Computed values

trigonal WMo$_{3}$S$_{6}$Te$_{2}$ (P3m1)
functional: r²SCAN+rVV10
lattice constant a: 3.259 Å
lattice constant c: 25.85 Å

tetragonal Hf$_{2}$TaIr (P4/mmm)
functional: r²SCAN+rVV10
formation energy: -0.5 eV/atom

trigonal lutetium oxyselenide(11$\bar{2}$0) (P$\bar{3}$m1), film thickness 3.7 Å
functional: DFT (r2SCAN)
surface energy: 1.1 J/m2

tetragonal SrPdTe(110) (I4$_{1}$md), film thickness 9.4 Å
functional: SCAN+rVV10
remark: doubtful: it includes the strain energy of another functional's geometry
surface energy: 0.7 J/m2

rhombohedral Sr$_{2}$ScBiO$_{6}$(11$\bar{2}$0) (R$\bar{3}$), film thickness 8.7 Å
functional: DFT (r2SCAN)
ionization potential: 6.1 eV

NiCu$_{2}$Al$_{2}$, (010) slab, t$_{film}$ ≈ 7 Å, surface ∥ parent {001}_tet, Ga replacing the outermost Al
functional: DFT-PBEsol
mean distance to the nearest neighbour: 2.470 Å
height between the outermost atoms: 5.425 Å
distance from a replaced site to the nearest atom of the rest of the film: 2.522 Å

orthorhombic Ca$_{3}$Zn (Pnma)
functional: DFT (LDA)
density of states within about 0.4 eV of the Fermi level: 1.064 states/eV per atom

Zr2VFe3 (P63/mmc)
functional: DFT-PBEsol
transverse speed of sound in a polycrystal: 2.590 km/s
elastic Debye temperature: 359.4 K

Sc2AgGa2 (C2/m), (010) surface, 8.5 Å film
functional: MACE-MPA-0 (machine-learned potential)
surface energy: 1.2 J/m2

hexagonal LuCuAl (P$\bar{6}$2m)
functional: DFT (r2SCAN)
remark: doubtful
density of states within about 0.2 eV of the Fermi level: 0.412 states/eV per atom

Cs2LiSb (Cmcm), (010) surface, 8.7 Å film
functional: rev-vdW-DF2
remark: doubtful: the gap is so narrow that the bands may be crossed or inverted
calculated band gap: 0.1 eV

Y7FeI12 (R-3), Sc substituting for Y (6-fold site), 1 in 14
functional: DFT-PBEsol
density of states within about 0.4 eV of the Fermi level: 0.506 states/eV per atom
spin polarisation near the Fermi level: -18.26 %
net spin moment of the cell: 1.927 μB
largest spin moment on one atom: 0.264 μB

V2GaC (P63/mmc), Hf substituting for Ga, 1 in 8
functional: r²SCAN+SOC
density of states within about 0.4 eV of the Fermi level: 0.571 states/eV per atom

orthorhombic TiCo (Immm)
functional: MACE-MPA-0 (machine-learned potential)
volume: 13 Å³/atom

SnMoSe$_{4}$, Br on the Se site (next to 2 Mo and 1 Sn) in a sheet, site fraction 1/24
functional: DFT (r2SCAN)
lattice constant a: 3.513 Å
lattice constant b: 6.571 Å
height between the outermost atoms: 4.130 Å
change in area per atom: 1.647 %

BRh$_2$Zn (No. 63)
functional: DFT (r2SCAN)
lattice constant a: 2.902 Å
lattice constant b: 11.48 Å
lattice constant c: 5.675 Å
density: 9.905 g/cm³
mean distance to the nearest neighbour: 2.234 Å
shortest distance between two atoms: 2.155 Å

tetragonal SrLa$_{2}$(110) (I4/mmm), film thickness 10.6 Å
functional: AM05
density of states within about 0.2 eV of the Fermi level: 1.556 states/eV per atom

monoclinic ZrGa$_{2}$Al$_{3}$(001) (C2/c), film thickness 11.7 Å
functional: r²SCAN+SOC
density of states within about 0.2 eV of the Fermi level: 0.308 states/eV per atom

triclinic Pb$_{3}$CdSn$_{3}$Te$_{7}$ (P1), neutral Cd on the Te site (site 4 of 7), vs. pure elements, 28 atoms/cell
functional: hybrid DFT (HSE06)
remark: doubtful: it includes the strain energy of another functional's geometry
formation energy: 2.3 eV

monoclinic In$_{2}$TeS$_{4}$ (C2/m)
functional: DFT (LDA)
remark: doubtful: it includes the strain energy of another functional's geometry
energy of mixing from In2Te5 and In2S5 in the C2/m structure: -97.54 meV/atom

monoclinic calcium metatantalate(010) (C2/m), film thickness 7.6 Å
functional: MACE-MPA-0+D3(BJ) (machine-learned potential)
surface energy: 1.1 J/m2

hexagonal ErAuSn (P6$_{3}$mc)
functional: DFT-PBEsol
volume: 23 Å³/atom
experimental value: ErAuSn (F-43m): volume = 24.02 Å³/atom (diffraction)

In4AlAsSb4 (Imm2), P substituting for Sb (site 2 of 4), 1 in 12
functional: SOGGA11
remark: doubtful: it includes the strain energy of another functional's geometry
substitution energy: -0.5 eV

orthorhombic Co$_{2}$NiCuAl$_{4}$ (Pmm2), Mn on the Co site (site 2 of 2), site fraction 1/8
functional: DFT (r2SCAN)
density of states within about 0.4 eV of the Fermi level: 0.415 states/eV per atom

LaCu2GeSi (I4mm), neutral Cu-on-La antisite, 25-atom cell
functional: DFT (r2SCAN)
mean outward shift of the defect site's first shell of neighbours: -0.004 Å
largest shift of a host atom: 0.064 Å

orthorhombic YCuS$_{2}$ (P2$_{1}$2$_{1}$2$_{1}$), Sb on the S site (site 1 of 2), site fraction 1/16
functional: DFT (r2SCAN)
remark: doubtful
net spin moment of the cell: 0.333 μB
largest spin moment on one atom: 0.060 μB

monoclinic CaPt$_{3}$P (Pm)
functional: DFT (r2SCAN)
density of states within about 0.4 eV of the Fermi level: 0.435 states/eV per atom

L12 VCo$_{3}$, Ga on the Co site, site fraction 1/24
functional: hybrid DFT (HSE06)
substitution energy: -0.9 eV

CaMnOS (Cmc21), (100) surface, 3.7 Å film
functional: DFT-PBEsol
remark: not the ground state; doubtful: the cells may differ in a second way, such as a distortion that only some of them made, so their differences needn't come from the stated change
ionization potential: 3.6 eV

β-TaNO (P21/c), (110) surface, 3.5 Å film
functional: HSE12
ionization potential: 6.6 eV

orthorhombic AgCu$_{7}$ (Cmmm), neutral Cu vacancy (site 3 of 3), supercell of 32 atoms, under copper-rich conditions
functional: DFT-PBEsol
formation energy: 1.1 eV

Fe2Pd8Au, (001) film, about 12 Å thick (on the ordered crystal's own axes), with Ni for the outermost Pd
functional: DFT-PBEsol
density of states within about 0.2 eV of the Fermi level: 0.892 states/eV per atom
spin polarisation near the Fermi level: -58.89 %
largest spin moment on one atom: 3.325 μB